Formula, Symmetry, Case, Functional, Result, experiment
chalcopyrite ZnSiP2, I-42d, +1.6% uniaxial strain along [100], DFT-r2SCAN, "isotropic average of the lattice thermal conductivity tensor at 300 K 24.71 W/mK; lattice thermal conductivity perpendicular to the c axis at 300 K 24.03 W/mK; κ_L,c(300 K) 26.07 W/mK; orientation-averaged phonon thermal conductivity at 300 K for isotopically pure material 25.61 W/mK", -
Zn2MgSSe2, I-4m2, +1% biaxial strain in the (100) plane, DFT-r2SCAN, isotropic average of the lattice thermal conductivity tensor at 300 K 12.69 W/mK; lattice thermal conductivity perpendicular to the c axis at 300 K 14.42 W/mK; orientation-averaged phonon thermal conductivity at 300 K for isotopically pure material 13.27 W/mK, -
Ge, P21/m, -, PET-OMat-S (machine-learned potential), isotropic average of the lattice thermal conductivity tensor at 300 K 16.48 W/mK; orientation-averaged phonon thermal conductivity at 300 K for isotopically pure material 17.58 W/mK, "Ge (diamond, Fd-3m): thermal conductivity 58.6 W/(m K)"
Al3P2Sb, I-4m2, +1% uniaxial strain along [001], PET-MAD-S 1.6+D3(BJ) (machine-learned potential), isotropic average of the lattice thermal conductivity tensor at 300 K 31.30 W/mK; lattice thermal conductivity perpendicular to the c axis at 300 K 35.97 W/mK; orientation-averaged phonon thermal conductivity at 300 K for isotopically pure material 31.70 W/mK, -
SiGe7, Pmm2, -, PET-OMat-S (machine-learned potential), isotropic average of the lattice thermal conductivity tensor at 300 K 34.47 W/mK; orientation-averaged phonon thermal conductivity at 300 K for isotopically pure material 38.22 W/mK, -
Cd2SnO4, Pbam, -, PET-OMat-S (machine-learned potential), isotropic average of the lattice thermal conductivity tensor at 300 K 4.643 W/mK; orientation-averaged phonon thermal conductivity at 300 K for isotopically pure material 4.683 W/mK, -
Zn2RbCsAs2, P-3m1, -, DFT-r2SCAN, "isotropic average of the lattice thermal conductivity tensor at 300 K 2.543 W/mK; lattice thermal conductivity perpendicular to the c axis at 300 K 3.278 W/mK; κ_L,c(300 K) 1.074 W/mK; orientation-averaged phonon thermal conductivity at 300 K for isotopically pure material 2.591 W/mK", -
SnS2, R-3m, -, PET-OMAD-S+D3(BJ) (machine-learned potential), "isotropic average of the lattice thermal conductivity tensor at 300 K 8.828 W/mK; lattice thermal conductivity perpendicular to the c axis at 300 K 12.42 W/mK; κ_L,c(300 K) 1.643 W/mK; orientation-averaged phonon thermal conductivity at 300 K for isotopically pure material 9.087 W/mK", "SnS2 (P-3m1): thermal conductivity 3.45 W/(m K) (nanostructure, 16 nm, in the basal plane, 295 K, microfabricated thermoelectric measurement platform)"